Simulation summary

Experimentally, Zr3O (R-3c) has a volume of 17.83 Å³/atom (diffraction). When Zr3O [P6322] is calculated with r2SCAN+rVV10, the average volume per atom is 17.8 Å^3/atom.

When BaNa2La [P4/mmm] is calculated with PBEsol, the lowest optical phonon frequency at Γ (imaginary shown as negative) is 29.11 1/cm.

We ran PBEsol on RbN3 [P4/mmm] and found that its average volume per atom is 19.2 Å^3/atom.

We ran HSE06 on CdZn3S4 [R3m] (at 6 GPa) and found that its average volume per atom is 19.8 Å^3/atom.